Computed values

When RbLaTiO4 [I4mm] is calculated with DFT-PBEsol (remark: without LO-TO splitting), the ω_max(Γ) is 859 cm^-1.
When Mg5Cd2O7 [C2/m] ((001) plane strained biaxially by -3%, remaining dimensions unchanged) is calculated with DFT-PBEsol (remark: doubtful), the strain energy is 23.35 meV per atom.
When RbKCl2 [P4/mmm] (+1.5% uniaxial strain along [100]) is calculated with DFT-PBE (remark: without LO-TO splitting), the ω_max(Γ) is 135 cm^-1.
When L10 NiMn is calculated with DFT-PBE, the atomic volume is 12.4 Å^3/atom. When it is measured, the volume is 11.89 Å³/atom (diffraction).
We ran DFT-r2SCAN on ordered GeS0.25Se0.75 [Pm] and found that its electron effective mass m* is 0.30 m_0.
When CaCdGe [P-62m] (keeping the CaCdSn lattice) is calculated with DFT-PBEsol, the mean nearest-neighbor separation is 2.973 angstrom and the ⟨dNN⟩ (Ge site, 9-fold coordination) is 3.094 angstrom.
When olivine LiMnAsO4 (+1% uniaxial strain parallel to [001]) is calculated with DFT-PBE (remark: not the ground state), the maximum distance from As to its first-shell neighbors is 1.733 angstrom and the mean ε_trans is -0.235 %.
When Hf2TiO6 [P-3m1] is calculated with optB88-vdW (remark: doubtful: it includes the strain energy of another functional's geometry), the formation energy from the elements is -3.57 eV atom⁻¹.
When a sheet of WMo2S6 (+1.2% biaxial strain in its plane) is calculated with RPBE+SOC, the IP is 5.72 eV.
When zinc-blende FeN [F-43m] (+2.4% biaxial strain in the (001) plane, other dimensions held) is calculated with DFT-PBEsol, the near-Fermi-level density of states (DOS, window half-width ≈ 0.2 eV) is 0.684 states/eV per atom, the mean carrier speed at the Fermi energy is 3.537 10⁵ m/s, the strain energy is 19.64 meV per atom and the avg. in-plane stress (+ = tension) is 13.76 GPa.
We ran DFT-PBEsol on GeSiCSn [R3m] and found that its near-Fermi-level density of states (DOS, window half-width ≈ 0.2 eV) is 0.357 states/eV per atom and its mean carrier speed at the Fermi energy is 8.397 10⁵ m/s.
We ran DFT-r2SCAN on In6GaP5As2 [I4mm] (biaxially strained by +1.6% in the (001) plane) and found that its strain along the (001) plane normal is -2.775 %.
When GaAl3N4 [Cm] (-2.25% biaxial strain in the (001) plane, other dimensions held) is calculated with DFT-PBEsol, the electron effective mass m* is 0.29 m_0.
We ran B3LYP on ordered ScGa0.5Al0.5S3 [R3] (-2% uniaxial strain parallel to [0001]) and found that its calculated energy gap is 2.76 eV.
We ran DFT-PBEsol on CeRuPO [P4/nmm] (at p = 5 GPa) and found that its cell parameter a is 3.946 angstrom, its c is 7.708 angstrom, its density is 7.973 g cm⁻³, its mean nearest-neighbor separation is 2.302 angstrom, its shortest P–neighbor distance in the first coordination shell is 2.301 angstrom and its maximum distance from P to its first-shell neighbors is 2.301 angstrom. Measurements on CeRuPO (tetragonal ZrCuSiAs type, P4/nmm) at ambient pressure find a = 4.027 Å (powder XRD).
We ran DFT-HSE06 on a 2D slab of Hg2SnBr6 and found that its calculated smallest direct gap is 2.633 eV.